First-principles data

G0W0 from r²SCAN run on tribarium silicate (Ba₃SiO₅) in I4/mcm finished: computed difference between the direct and fundamental G0W0 band gaps without excitonic effects = 0.03 eV
r²SCAN+rVV10 run on Cu₆Zn₃As₄S₁₂ in P1 finished: shear elastic modulus = 31 GPa, modulus of elasticity in tension = 82 GPa
hybrid DFT (HSE06) run on strontium dialuminate (SrAl₄O₇) in C2/c finished: computed direct gap Eg^dir = 5.59 eV [experiment: SrAl4O7 (C2/c): optical gap = 5.11 eV (powder, doped with 15% Dy3+, combustion synthesis, UV absorption)]
DFT (r2SCAN) run on dolomite calcium magnesium carbonate in R-3 finished: cell volume per atom = 10.6 Å^3/atom [experiment: volume = 10.69 Å³/atom (diffraction)]
hybrid DFT (HSE06) run on Sr₂TmNbO₆ in Imm2 (remark: 4f levels left out) finished: computed energy gap = 4.54 eV
DFT (r2SCAN) run on Sc₃Ge₇ in Cmmm finished: crystal density = 5.89 g/cc, formation energy ΔEcp relative to the most competing phases = 82 meV per atom, cohesive energy (E_coh) = 4.37 eV per atom, DOS(EF) = 0.32 per eV per atom
HSEsol run on BiInTe in Pnma finished: E_form = -0.29 eV per atom
DFT (r2SCAN) run on Ag₂PdO₂ in Immm finished: magnetic moment per atom = 0.00 μB per atom
r²SCAN+rVV10 run on cesium silver antimony bromide double perovskite in Fm-3m finished: cell volume per atom = 34.5 Å^3/atom
DFT (r2SCAN) run on AgIn(SeO₄)₂ in C2/m finished: cell volume per atom = 14.6 Å^3/atom
strained cells' levels (r²SCAN, without spin-orbit coupling) run on K₂Ni₃Se₄ in Fddd finished: valence-band deformation potential = 1.6 eV
B3LYP run on LiAlTe2 in I-42d finished: computed direct gap Eg^dir = 3.63 eV, computed SOC-corrected band gap = 3.36 eV, crystal density = 3.85 g/cc, formation energy ΔEcp relative to the most competing phases = -63 meV per atom